At the r²SCAN level, the calcium titanium fluoride CaTiF6 [R-3] shows a high-frequency dielectric constant ε∞ (r2SCAN) of 2.11.
At the HSE06, with the vacuum from r2SCAN+rVV10 level, the (0001) surface of lithium bismuth magnesium chloride LiBiMgCl6 [R3] (against: GaAs) shows an ionisation energy calculated with HSE06 of 8.26 eV and an E_vac − EC (HSE06) of 3.62 eV.
At the r²SCAN level, Cs3Bi2Cl9 [R3m] shows a high-frequency dielectric constant ε∞ (r2SCAN) of 3.19.
According to r²SCAN, AcAl11SiO17N2 [Cmc2_1] has a cell volume per atom of 9.3 A^3/atom.
According to LDA, NbN-gated GaN with a 12-monolayer nitride barrier (layer sequence 9×Al, 1×In, 2×Al) and In in channel monolayer 3 at strain ε = +0% (remark: planes in order from the GaN) has a sheet density of 18.1 10¹²/cm², a smallest buckling of any nitride plane of 0.55 Å, an electron gas depth of 5.49 Å and an energy splitting between quantized subbands of 0.956 eV.
According to r2SCAN+rVV10, CeIr [Cmcm] has a volumetric mass density of 12.83 g/cm3, an E_hull (compound itself excluded from the hull) of -71 meV atom⁻¹, a cohesive energy of 6.79 eV/atom and a N(EF) of 1.08 per eV per atom.
At the GGA-PBE level, the (10-12) surface of titanium sulfide TiS [P6_3/mmc] shows a surface energy σ of 1.11 J m⁻².
At the RPBE adsorption energies and vibrations in a desorption rate by detailed balance level, Rh3Ag/Rh(111) at +2% strain, 200 °C shows a desorption temperature of 500 K.
According to r²SCAN, the thorium cobalt gallium germanide ThCo2GaGe [P4/nmm] has a volumetric mass density of 9.81 g/cm3 and a cohesive energy of 4.88 eV/atom.
At the r2SCAN+rVV10 level, the actinium aluminum nitride AcAlN2 [P3_121] shows a net magnetic moment μ of 0.00 Bohr magnetons per atom.
According to r²SCAN, ThBe2 [P6/mmm] has a ΔEf of 0.10 eV/atom.
At the r2SCAN+D4 level, cubic YOF [F-43m] shows a cell volume per atom of 12.9 A^3/atom. As measured, YOF (R-3m) has a volume of 13.10 Å³/atom (diffraction).
At the HSE level, the lithium lanthanum gallium sulfide Li2LaGaS4 [I-42m] shows a calculated Eg (direct) of 3.24 eV, a volumetric mass density of 3.66 g/cm3 and an E_hull (compound itself excluded from the hull) of 30 meV atom⁻¹.
According to HSE, PaON [P4/nmm] has a calculated Eg (direct) of 3.10 eV.
According to r²SCAN, the barium aluminum tantalum oxide Ba2AlTaO6 [Fm-3m] has a self-trapping energy for holes of 0.33 eV and a position of the hole polaron level relative to the valence band edge of 1.40 eV.
According to r2SCAN+rVV10, LaRhGe [Pmmn] has a cell volume per atom of 21.7 A^3/atom.